At the GGA-PBEsol level, TaOsMgZn in P4mm (at 8 GPa) shows an a-axis lattice constant of 3.226 Å, a cell parameter along the c axis of 5.850 Å, a crystallographic density Dx of 12.57 g/cm³, a mean nearest-neighbour (NN) spacing of 2.547 Å and an average nearest-neighbor distance at the 14-coordinate Mg site of 2.960 Å.

At the GGA-PBEsol level, HfZrO4 in Pmmn (+1.5% biaxial strain in the (001) plane) shows an electron effective mass of 0.85 m_0.

According to GGA-PBEsol, ordered Sn0.5Si0.5C in P3m1, #156 has an a-axis lattice constant of 3.313 Å, a cell parameter along the c axis of 5.485 Å, a crystallographic density Dx of 5.441 g/cm³ and a mean nearest-neighbour (NN) spacing of 1.953 Å.

At the GGA-PBE level, polar orthorhombic ZrO2 (-2.4% biaxial strain in the (100) plane) shows a distance from Zr to its farthest first-shell neighbor of 2.263 Å and a relative change in the (100) interplanar spacing of 1.604 %.

At the GGA-PBEsol level, Hf2WTiO8 in Cmm2, #35 (-3.6% uniaxial strain along [001], other dimensions held) shows a net spin moment of 0.1 μB per atom.

According to r2SCAN+rVV10, FePd2Pt in Pmmm, #47 has a mean atomic volume of 14 Å3/atom.

According to GGA-PBE, K2CO3 in P63/mmc has an electron effective mass of 0.61 m_0.

According to GGA-PBEsol, La6CdInC2 in P4/mmm, #123 has a ΔHf of -0.2 eV/atom.

According to rev-vdW-DF2, HfSnSe4 in P-3m1, #164 has a mean atomic volume of 26 Å3/atom.

At the GGA-PBE level, HfZr3O8 in P-4m2 shows a mean atomic volume of 11 Å3/atom.

At the LDA level, AuCuBrI in P3m1 (remark: doubtful: the gap is so narrow that the bands may be crossed or inverted) shows a calculated min. direct gap of 0.034 eV.

According to PBE+U, NaMnO2 in C2/m, #12 (on the lattice of NaNiO2) has a calculated bandgap of 1.6 eV.

At the HSE level, hexagonal Y2O3 in P-3m1, #164 shows a calculated bandgap of 5.7 eV. Measurements on Y2O3 (cubic, Ia-3) find a band gap of 5.6 eV.

At the GLLB-SC level, OsSb2 in Pnnm, #58 (-1% uniaxial strain along [100]) shows a hole effective mass mh* harmonically averaged over directions of 0.371 m_0.

At the MACE-MPA-0 (machine-learned potential) level, CuPt-ordered In2PAs in R3m (+2% biaxial strain in the (0001) plane) shows a ΔE vs. the undeformed cell of 7.958 meV per atom and a mean biaxial stress (tension positive) of 2.211 GPa.

According to PET-OMat-S (machine-learned potential), Pb2TiMnO6 in P4/mmm, #123 has a mean atomic volume of 12 Å3/atom.

At the GGA-PBEsol level, Li2VBiO6 in R3, #146 (remark: doubtful) shows an electron effective mass of 0.66 m_0.

According to GGA-PBEsol, cubic perovskite PbSnO3 has a bulk elastic modulus of 160 GPa.

According to GGA-PBEsol, Zr2AgCuSi4 in P-4m2 (-1% uniaxial strain along [110]) has a mean atomic volume of 16 Å3/atom.

At the PET-OMAD-S (machine-learned potential) level, Ag2In2Si in Cm, #8 shows a mean atomic volume of 20 Å3/atom.

According to HSE, WNb2VO8 in Pm has a calculated bandgap of 0.0 eV.

According to WC, 4H-SiC (-1% biaxial strain in the (0001) plane) has a hole effective mass mh* harmonically averaged over directions of 0.715 m_0. In experiments on unstrained SiC (4H, P63mc), the hole mass is 1 m_e (density-of-states).

At the GGA-PBE level, ScTaO4 in P-4m2, #115 shows a hole effective mass mh* harmonically averaged over directions of 1.329 m_0.

At the SCAN level, NbTiSi2 in P-6m2, #187 shows a ΔHf of -0.4 eV/atom.

At the GGA-PBE level, Nb2Se5 in I4/mmm shows a ΔHf of -0.3 eV/atom.

According to PET-OMat-S (machine-learned potential), wurtzite CuCl in P63mc has a mean atomic volume of 20 Å3/atom. In the lab, it shows a volume of 21.25 Å³/atom (diffraction).

According to r2SCAN+rVV10, Si5C7 in Amm2, #38 has a mean atomic volume of 13 Å3/atom.

At the GGA-PBEsol level, ordered Sc2Se1.5Te1.5 in Pm, #6 shows a crystallographic density Dx of 5.772 g/cm³, a mean nearest-neighbour (NN) spacing of 2.792 Å, an a-axis lattice constant of 10.89 Å, a b of 3.840 Å, a cell parameter along the c axis of 11.00 Å and a conventional-cell β of 90.41 deg.

According to r²SCAN, MnFe3Pd2Pt2 in P4mm, #99 has an electronic density of states near the Fermi level (within about 0.2 eV) of 0.592 states/eV per atom, a spin polarization around the Fermi energy of -59.01 % and a maximum site-projected spin moment of 4.130 μB.

At the SevenNet-l3i5 (machine-learned potential) level, InAl2N3 in Cm, #8 shows a mean atomic volume of 12 Å3/atom.

At the r²SCAN level, ThCN in C2/m, #12 (+1% biaxial strain in the (100) plane) shows a ΔE vs. the undeformed cell of 1.744 meV per atom and a mean biaxial stress (tension positive) of 1.096 GPa.

At the WC level, ordered Mg0.25Zn0.75S0.5Se0.5 in P3m1, #156 (at 4 GPa) shows a hole effective mass mh* harmonically averaged over directions of 0.341 m_0.